When the (110) surface of B2 FeRh (Pm-3m) (4.2 Å film) is calculated with DFT-LDA, the net magnetic moment μ is 2.08 μ_B/atom.
We ran DFT (PBE) on the L12 PtNi₃ (111) surface (Pm3̄m, No. 221) (d_slab = 6.3 Å) and found that its net magnetic moment μ is 0.68 μ_B/atom.
When FeMnO₂ (I4₁/amd, No. 141) is calculated with DFT (PBEsol), the net magnetic moment μ is 2.17 μ_B/atom.
When the (001) surface of NiO (Fm-3m) (8.4 Å film) is calculated with DFT (PBE) (remark: not the ground state; doubtful), the net magnetic moment μ is 0.89 μ_B/atom.
When the (100) surface of Fe2Ni (C2/m) (12.3 Å film) is calculated with DFT (PBEsol), the net magnetic moment μ is 1.89 μ_B/atom.
We ran DFT (PBE) on CoFe (R3̄m, No. 166) and found that its net magnetic moment μ is 2.24 μ_B/atom. When CoFe (CuZn type, Pm-3m) is measured, the saturation moment per atom is 2.35 μB (0 K, ordered state).
When MnMg₂B₆ (C2/m, No. 12) is calculated with DFT (PBE), the net magnetic moment μ is 0.30 μ_B/atom.
We ran r2SCAN meta-GGA on Ni₉PtFe₂ (P3̄m1, No. 164) and found that its net magnetic moment μ is 1.10 μ_B/atom.
When the FeNi₃ (100) surface (Pmmn, No. 59) (d_slab = 6.1 Å) is calculated with DFT (PBE), the net magnetic moment μ is 1.21 μ_B/atom.
We ran r2SCAN meta-GGA on bcc iron (Im3̄m, No. 229) and found that its net magnetic moment μ is 2.62 μ_B/atom. Experiment gives it a saturation moment per atom of 2.2 μB (bcc, 0 K).
When the tetragonal molybdenum dioxide (100) surface (d_slab = 4.6 Å) is calculated with DFT (PBEsol), the net magnetic moment μ is 0.38 μ_B/atom.
We ran DFT (PBEsol) on hcp cobalt (P6₃/mmc, No. 194) and found that its net magnetic moment μ is 1.65 μ_B/atom. Measurements on it find a saturation moment per atom of 1.751 μB.
When the NiCs₂O₂ (110) surface (I4/mmm, No. 139) (d_slab = 6.2 Å) is calculated with DFT (PBEsol), the net magnetic moment μ is 0.40 μ_B/atom.
When CdI2-type iron(II) bromide (P3̄m1, No. 164) is calculated with rVV10, the net magnetic moment μ is 1.33 μ_B/atom. Measurements on it find a saturation moment per atom of 1.416 μB (in a saturating field, 4.2 K, magnetization above the metamagnetic transition at 3.15 T).
We ran r2SCAN+D3(BJ)-ATM on the cubic GaMo₄S₈ (001) surface (d_slab = 4.8 Å) and found that its net magnetic moment μ is 0.08 μ_B/atom.
We ran DFT-LDA on CoFe₂Mn (P4mm, No. 99) and found that its net magnetic moment μ is 2.02 μ_B/atom.